Calculated properties

monoclinic Hg5Zn3Se4Te4 (space group Cm), P1-type order, 58% pairs of dissimilar atoms by HSEsol (remark: doubtful: it includes the strain energy of another functional's geometry) => configurational energy relative to the ordered Cm structure containing 58% unlike pairs -0.058 meV per atom
trigonal Ag2CaS2 (space group P-3m1), external pressure of 5 GPa by evGW@r2SCAN => E_onset (α = 10 μm⁻¹) 3.813 eV, spectral reflectance at 589 nm 20.48 %, index of refraction n for 589 nm light 2.653, 589 nm extinction coefficient 0.003, index of refraction n for 193 nm light 2.600, 193 nm extinction coefficient 1.615
hexagonal SiSe2 (space group P6_322) by PBEsol0 => computed minimum direct band gap 2.128 eV
Ca2NiCd3Ga4 (space group P-4m2) by r2SCAN+rVV10 => V/N 20.5 Å3/atom
orthorhombic ZrSrO3 (space group Pnma) by HSE06 => longest O–X distance (X = first-shell neighbor) 2.097 Å
Hg3SeTe2 (space group Cc) by PBEsol => V/N 32.6 Å3/atom
tetragonal Ni2Pt2RuSi5 (space group P4mm) by PET-OMat-S (machine-learned potential) (remark: without LO-TO splitting) => ω_max(Γ) 378 cm-1
monoclinic SnSr2H8 (space group C2/m) by DD-r2SCANH => computed minimum direct band gap 4.479 eV, median energy of optical transitions 8.414 eV
tetragonal Cr2AgScO8 (space group I-4m2) by PBEsol => V/N 12.2 Å3/atom
tetragonal VHfO4 (space group P-42_1m) by PET-OMat-S (machine-learned potential) => elastic tensor component C44 104.3 GPa, Poisson's ratio (Voigt–Reuss–Hill average) 0.294, longitudinal wave velocity of the polycrystalline aggregate 7.042 km s⁻¹, shear sound speed (polycrystalline) 3.806 km s⁻¹, θD^el 560.5 K
orthorhombic FeSi2 (space group Cmce), ε_biax = +1.5% in the (100) plane by HSE06 => V/N 12.3 Å3/atom; vs measured: unstrained FeSi2 (Cmce): volume 12.54 Å³/atom (diffraction)
tetragonal Al4NiCoRu2 (space group P4mm) by HSE06 => compression modulus 198 GPa
PbSnS2 (space group Amm2), +0.5% biaxial strain in the (001) plane by RS-DDH => computed Eg 1.00 eV; vs measured: unstrained PbSnS2 (Pnma): optical gap 1.05 eV
trigonal ordered CrS1.5Se0.5 (space group P3m1), ε_biax = +0.5% in the (0001) plane by r2SCAN+D3(BJ) => computed minimum direct band gap 0.512 eV
Mg3BN3 (space group P4/mmm) by vdW-DF2 => compression modulus 112 GPa
tetragonal SnPt6Co (space group P4/mmm) by N12 => net magnetization 0.41 μB/atom
CsCl-type CoSi, uniaxially strained by -0.5% along [111] by PBEsol+SOC => DOS near EF (about ±0.2 eV) 0.900 states/eV per atom, largest atomic spin magnetic moment 0.471 Bohr magnetons, maximum absolute local orbital moment 0.012 Bohr magnetons
monoclinic Si4Se5O (space group C2/m) by PBEsol => avg. NN distance at the O site (6 neighbors) 2.467 Å
monoclinic As4S2TeSeCl4 (space group Cm) by LDA => CBM effective mass 0.49 m₀
ferroelectric orthorhombic ZrO2 by PBEsol => V/N 11.2 Å3/atom; vs measured: volume 11.28 Å³/atom (diffraction)
orthorhombic CrV2C2 (space group Cmc2_1) by r2SCAN (remark: doubtful: two programs disagree under PBEsol) => spectral reflectance at 589 nm 58.09 %, 589 nm extinction coefficient 3.619
MgAg2SiTe4 (space group I-42m), -1.5% uniaxial strain along [110] by N12 => hole effective mass (harmonic mean over directions) 0.240 m₀, strain energy Es 0.966 meV per atom, stress along the uniaxial loading direction (positive for tension) -0.636 GPa
trigonal VWTa2Te8 (space group P3m1) by r2SCAN+rVV10 => V/N 26.9 Å3/atom
Bi2Te3-type In2Te3 by r2SCAN+D3(BJ) => V/N 30.9 Å3/atom; vs measured: In2Te3 (F-43m): volume 35.18 Å³/atom (diffraction)
FeAl (space group R-3m) by WC (remark: not the ground state; doubtful: it includes the strain energy of another functional's geometry) => formation energy per atom -0.14 eV atom⁻¹; vs measured: FeAl (Pm-3m): formation enthalpy -51.04 kJ/mol (298 K)
CdI2-type SiS2 by r2SCAN+D3(BJ) => E_onset (α = 10 μm⁻¹) 4.096 eV, spectral reflectance at 589 nm 22.74 %, index of refraction n for 589 nm light 2.823, 589 nm extinction coefficient 0.000, index of refraction n for 193 nm light 3.587, 193 nm extinction coefficient 1.898
rhombohedral Sc6C3N2 (space group R-3m) by MACE-MPA-0 (machine-learned potential) => lowest zone-center optical phonon frequency (negative if imaginary) 83.67 cm-1
orthorhombic Ga3PdCa2 (space group Fmmm) by PET-OMat-S (machine-learned potential) (remark: without LO-TO splitting) => ω_max(Γ) 223 cm-1
AlB2-type CrB2, ε_biax = +1.5% in the (0001) plane by PET-OMat-S (machine-learned potential) (remark: without LO-TO splitting) => ω_max(Γ) 844 cm-1
CoPdAu2In (space group P3m1), +1% uniaxial strain along [0001] by r2SCAN => DOS near EF (about ±0.4 eV) 0.467 states/eV per atom, largest atomic spin magnetic moment 2.134 Bohr magnetons, strain energy Es 0.711 meV per atom, stress along the uniaxial loading direction (positive for tension) 0.946 GPa
trigonal AlNiPdHf (space group P-3m1) by PBEsol => V/N 15.3 Å3/atom
NbMo2Se4Te2 (space group P-6m2), +0.8% uniaxial strain along [11-20] by HSE06+D3(BJ) => largest atomic spin magnetic moment 0.333 Bohr magnetons